First-principles data

At the PBE level, ZrSn$_3$O$_8$ [No. 121] shows a crystal density of 6.713 g cm⁻³, an average nearest-neighbor distance of 2.037 Å, a length of lattice vector a of 5.100 Å, a unit-cell parameter c of 10.94 Å, a mean Sn–neighbor distance (4 nearest neighbors) of 2.038 Å and a mean Zr–neighbor distance (4 nearest neighbors) of 2.103 Å.
At the PBEsol level, LiAlTe2 [I-42d] shows a crystal density of 4.064 g cm⁻³, an average nearest-neighbor distance of 2.653 Å, a length of lattice vector a of 6.341 Å, a unit-cell parameter c of 11.75 Å and a mean Al–neighbor distance (4 nearest neighbors) of 2.624 Å. Measurements on it find a = 6.351, c = 11.691 Å.
At the PBE level, AuGaGeTe$_4$ [No. 82] shows a crystal density of 6.330 g cm⁻³, an average nearest-neighbor distance of 2.677 Å, a length of lattice vector a of 6.122 Å, a unit-cell parameter c of 11.90 Å and a mean Te–neighbor distance (3 nearest neighbors) of 2.702 Å.
At the LDA level, ordered In$_{0.75}$Al$_{0.25}$N [No. 8] shows a crystal density of 6.433 g cm⁻³, an average nearest-neighbor distance of 2.006 Å, a length of lattice vector a of 12.49 Å, a unit-cell edge length b of 3.391 Å, a unit-cell parameter c of 5.892 Å and a conventional-cell β of 117.8 degrees.
According to PBE, Zr$_4$Co$_4$BiSb$_3$ [No. 215] has a crystal density of 8.479 g cm⁻³, an average nearest-neighbor distance of 2.642 Å, a length of lattice vector a of 6.128 Å, a mean Bi–neighbor distance (4 nearest neighbors) of 2.688 Å and a mean Sb–neighbor distance (4 nearest neighbors) of 2.642 Å.
According to PBEsol, Ti3CoPd2Ge3 [Amm2] has a crystal density of 8.007 g cm⁻³, an average nearest-neighbor distance of 2.465 Å, a length of lattice vector a of 3.696 Å, a unit-cell edge length b of 11.30 Å, a unit-cell parameter c of 6.292 Å and a mean Pd–neighbor distance (4 nearest neighbors) of 2.500 Å.
At the PBEsol level, HfZr$_2$TaO$_8$ [No. 121] shows a crystal density of 8.500 g cm⁻³, an average nearest-neighbor distance of 2.041 Å, a length of lattice vector a of 5.055 Å, a unit-cell parameter c of 10.24 Å, a mean Zr–neighbor distance (4 nearest neighbors) of 2.078 Å and a mean Ta–neighbor distance (4 nearest neighbors) of 1.980 Å.
At the PBE level, ordered Si$_{2.5}$Ge$_{0.5}$N$_4$ [No. 82] shows a crystal density of 3.832 g cm⁻³, an average nearest-neighbor distance of 1.759 Å, a length of lattice vector a of 6.539 Å, a unit-cell parameter c of 6.589 Å, a mean Si–neighbor distance (4 nearest neighbors) of 1.760 Å and a mean Ge–neighbor distance (4 nearest neighbors) of 1.848 Å.
According to PBE+D3(BJ), NbMoS$_4$ [No. 59] has a crystal density of 4.900 g cm⁻³, an average nearest-neighbor distance of 2.415 Å, a length of lattice vector a of 3.233 Å, a unit-cell edge length b of 11.87 Å, a unit-cell parameter c of 5.603 Å and a mean Nb–neighbor distance (6 nearest neighbors) of 2.446 Å.
According to r²SCAN, HfZr3Sn4S16 [P2/m] has a crystal density of 4.185 g cm⁻³, an average nearest-neighbor distance of 2.557 Å, a length of lattice vector a of 7.368 Å, a unit-cell edge length b of 7.344 Å, a unit-cell parameter c of 10.56 Å and a conventional-cell β of 90.22 degrees.
At the PBEsol level, Ta3W3C5 [Cm] shows a crystal density of 15.37 g cm⁻³, an average nearest-neighbor distance of 2.142 Å, a length of lattice vector a of 5.355 Å, a unit-cell edge length b of 9.288 Å, a unit-cell parameter c of 5.332 Å and a conventional-cell β of 109.8 degrees.
According to PBEsol, GaAlIn2O6 [R3] has a crystal density of 6.587 g cm⁻³, an average nearest-neighbor distance of 1.958 Å, a length of lattice vector a of 5.209 Å, a unit-cell parameter c of 13.59 Å, a mean Al–neighbor distance (6 nearest neighbors) of 1.943 Å and a mean In–neighbor distance (6 nearest neighbors) of 2.189 Å.
According to PBE, Y$_3$In$_2$N$_5$ [No. 71] has a crystal density of 6.701 g cm⁻³, an average nearest-neighbor distance of 2.380 Å, a length of lattice vector a of 3.428 Å, a unit-cell edge length b of 4.884 Å, a unit-cell parameter c of 16.77 Å and a mean Y–neighbor distance (6 nearest neighbors) of 2.425 Å.
At the PBEsol level, LaCo$_3$Ni$_2$ [No. 65] shows a crystal density of 8.724 g cm⁻³, an average nearest-neighbor distance of 2.466 Å, a length of lattice vector a of 5.000 Å, a unit-cell edge length b of 8.432 Å, a unit-cell parameter c of 3.910 Å and a mean Ni–neighbor distance (6 nearest neighbors) of 2.452 Å.
According to PBEsol, ordered Al$_{0.25}$Ga$_{0.75}$Sb [No. 215] has a crystal density of 5.222 g cm⁻³, an average nearest-neighbor distance of 2.651 Å, a length of lattice vector a of 6.127 Å, a mean Ga–neighbor distance (4 nearest neighbors) of 2.650 Å and a mean Al–neighbor distance (4 nearest neighbors) of 2.663 Å.
At the PBE level, theta-aluminum oxide shows a crystal density of 3.507 g cm⁻³, an average nearest-neighbor distance of 1.803 Å, a length of lattice vector a of 11.94 Å, a unit-cell edge length b of 2.941 Å, a unit-cell parameter c of 5.671 Å and a conventional-cell β of 104.0 degrees. In experiments on Al2O3 (C2/m), the density is 3600 kg/m³ (θ, approximate value) and a = 11.854, b = 2.904, c = 5.622 Å (neutron powder diffraction, on the paper's own axes).